First-principles data

Calculations on Sn2ZrS3Te3 in P3m1 with rVV10 yield an atomic volume of 28.0 Å3/atom.
Calculations on In3NAs2 in P3m1 (uniaxial [0001] strain of -1.5%) with SevenNet-0 (machine-learned potential) yield an atomic volume of 24.4 Å3/atom.
Calculations on MoN in P63/mmc ((10-10) in-plane biaxial strain of -2.4%) with PET-OMAD-S (machine-learned potential) yield an atomic volume of 9.6 Å3/atom. When unstrained MoN (P63mc) is measured, the volume is 10.01 Å³/atom (diffraction).
Calculations on In2S in Cmcm with SCAN+rVV10 yield an atomic volume of 24.2 Å3/atom.